Computed values

tetragonal BiOI in P4/nmm, +0.8% biaxial strain in the (001) plane / LDA / calculated band gap: 1.3 eV; vs lab value: unstrained BiOI (P4/nmm): band gap = 1.76 eV
HgLi6O4 in P4_2/nmc / MACE-MPA-0 (machine-learned potential) (remark: without LO-TO splitting) / maximum zone-center phonon frequency (no LO-TO splitting): 581 cm-1
Al3NiCoRu in P3m1 / SCAN (remark: doubtful: it includes the strain energy of another functional's geometry) / formation energy: -0.8 eV atom⁻¹
cubic perovskite SnCaO3 in Pm-3m, pressurized to 1.5 GPa / PBEsol / volume per atom: 13 Å^3/atom; vs lab value: SnCaO3 (Pm-3m) at ambient pressure: volume = 10.97 Å³/atom (diffraction)
VTa3O10 in Pm, [010] axis strained uniaxially by -2% / PBE / calculated band gap: 1.5 eV
cassiterite (SnO2) / PBEsol / volume per atom: 12 Å^3/atom; vs lab value: volume = 11.92 Å³/atom (diffraction)
Co8MoNb2Ti in P-4m2 / PET-OMat-S (machine-learned potential) / volume per atom: 12 Å^3/atom
half-Heusler NbCoSb in F-43m, +2.4% biaxial strain in the (001) plane / PET-OMAD-S (machine-learned potential) / lowest q = 0 optical phonon frequency ν_opt (minus sign if imaginary): 165.9 cm-1